Calculated properties

## Hf2GeN4 (Imma)
PBE results
hole effective mass (harmonic mean over directions): 0.585 m_e

## NiPt intermetallic (No. 166), (10-10) surface plane, thickness t = 4.6 Å
EAM (force field) results
surface energy per unit area: 2.5 J/m2

## rock-salt potassium chloride (No. 225), (001) surface plane, thickness t = 9.4 Å
PBE+D3(BJ) results
remark: doubtful: it includes the strain energy of another functional's geometry
surface energy per unit area: 0.2 J/m2
experimental value: surface energy 0.11 J/m² (single crystal, (001) face, 298 K, in air, cleavage)

## Ni3Fe intermetallic, slab cut parallel to the (111) plane, thickness of about 8 Å, with substitution of the outermost Ni by Pt
PBE results
max. atomic spin moment ms: 2.961 μB

## ScMnNi2P2 (scandium manganese nickel phosphide) (No. 26), (010) surface plane, thickness t = 6.9 Å
PBEsol results
DOS within ~0.2 eV of EF: 0.647 states/eV per atom
DOS spin polarization near EF: -15.14 %
max. atomic spin moment ms: 2.743 μB

## rock-salt sodium fluoride
LDA results
lattice parameter along the a axis: 4.497 angstrom
crystallographic density Dx: 3.067 g/cc
mean nearest-neighbour distance: 2.248 angstrom
minimum interatomic distance: 2.248 angstrom
experimental value: a = 4.62 Å (298 K), density 2.79 g/cm³ (villiaumite, cubic)

## CrBO3 (R-3c)
PBEsol results
max. atomic spin moment ms: 2.407 μB

## ordered HfS1.5Se0.5 (No. 8)
r2SCAN+D3(BJ) results
lattice parameter along the a axis: 13.54 angstrom
b: 3.661 angstrom
unit-cell edge length c: 6.334 angstrom
crystallographic density Dx: 6.365 g/cc
mean nearest-neighbour distance: 2.558 angstrom
conventional unit cell angle β: 117.9 degrees

## ordered Hf0.25Zr0.75 (No. 194), (0001) surface plane, thickness t = 5.1 Å
PBEsol results
DOS within ~0.2 eV of EF: 1.621 states/eV per atom

## In3AlGa2P3As3 (No. 8), (010) surface plane, thickness t = 12.2 Å
PBEsol results
electron affinity (EA): 4.1 eV

## MoSTe (P-3m1), neutral Te vacancy (site 1 of 2), 36-atom cell, from the pure elements
PBE+D3(BJ) results
formation enthalpy: 2.0 eV

## Hf6CN5 (P-3m1), S substituting for N (site 1 of 3), 1 in 15
PBEsol results
DOS within ~0.4 eV of EF: 0.268 states/eV per atom

## SnPtS2Se2 (No. 12)
PBE results
remark: doubtful: it includes the strain energy of another functional's geometry
formation energy from the elements: -0.4 eV/atom

## Cr3Si-type trimolybdenum silicide, zinc on the silicon site (ZnSi), 1/8 substitution
PBE results
lattice parameter along the a axis: 4.906 angstrom
mean dopant-site bond length (CN = 12): 2.759 angstrom
per-atom volume change ΔV/V0: 0.264 %

## SiGe3N4O2 (No. 1)
SevenNet-0 (machine-learned potential) results
cell volume per atom: 14 Å³/atom

## rock-salt NbC (Fm-3m), (001) surface, 4.5 Å film
RPBE results
DOS within ~0.2 eV of EF: 0.360 states/eV per atom

## AgAu intermetallic (No. 123)
PBE results
remark: doubtful: it includes the strain energy of another functional's geometry
formation energy from the elements: 0.0 eV/atom
experimental value: Ag0.5Au0.5 (alloy, Fm-3m): formation enthalpy -0.95 kcal/mol, or -0.0412 eV/atom (solid solution)

## MgZn5O6 (magnesium zinc oxide) (No. 156), neutral vacancy on the oxygen sublattice (VO) (site 2 of 6), periodic cell with 36 atoms
PBEsol results
average outward movement of the atoms coordinating the defect site: -0.217 angstrom
largest host-atom relaxation distance: 0.313 angstrom

## Si5C3, nanosheet
PBE results
electron affinity (EA): 3.6 eV

## pyrite FeS2 (Pa-3)
PET-OMat-S (machine-learned potential) results
formation energy from the elements: -0.5 eV/atom
experimental value: formation enthalpy -178.2 kJ/mol, or -0.6156 eV/atom

## SnGe2C3 (Imm2), (010) surface, 10.0 Å film, hydrogen-capped
PBE results
ionization potential: 4.3 eV

## Sn3GeS7Se (No. 156)
PET-OMAD-S+D3(BJ) (machine-learned potential) results
C44: 15.76 GPa
highest phonon frequency at q = 0 for the cell used in the calculation: 363.6 cm^-1
formation energy referenced to the P3m1 phases of Sn4S7Se and Ge4S7Se: 23.26 meV per atom

## Ga7P4Sb3 (R3)
PBE results
CBM effective mass: 0.04 m_e

## InScZnO4 (indium scandium zinc oxide) (No. 160), (11-20) surface plane, thickness t = 3.4 Å
PW91 results
computed minimum direct energy gap: 2.516 eV

## cubic double perovskite BYNO, (110) surface plane, thickness t = 6.0 Å
HSE06@PBE results
computed minimum direct energy gap: 3.704 eV
experimental value: bulk Ba2YNbO6 (Fm-3m): band gap 3.8 eV (powder, diffuse reflectance)

## Ga2AlAs3 (Cm), neutral Al vacancy, 30-atom cell
PBE results
total spin magnetic moment of the cell: 1.02 μB
max. atomic spin moment ms: 0.103 μB

## CoIrSi4 (cobalt iridium silicide) (No. 123), (101) surface plane, thickness t = 6.4 Å
PET-OMat-S (machine-learned potential) results
surface energy per unit area: 1.1 J/m2

## Ni2CuAg3 intermetallic (No. 38)
PBEsol results
cell volume per atom: 14 Å³/atom

## ordered AlSb0.25P0.75 (No. 215)
PBE+D3(BJ) results
hole effective mass (harmonic mean over directions): 0.288 m_e
highest phonon frequency at q = 0 for the cell used in the calculation: 413.3 cm^-1
formation energy referenced to the F-43m phases of AlSb and AlP: 63.92 meV per atom

## Hf3Zr2TiN6 (hafnium zirconium titanium nitride) (No. 12), (100) surface plane, thickness t = 14.2 Å
r2SCAN results
computed band gap Eg: 0.0 eV

## lutetium dihydride, slab cut parallel to the (111) plane, thickness of about 14 Å, with substitution of the outermost H by N
r2SCAN+D3(BJ) results
electron work function: 6.5 eV

## copper metavanadate (No. 2), (100) surface plane, thickness t = 13.8 Å
MACE-MPA-0 (machine-learned potential) results
surface energy per unit area: 0.3 J/m2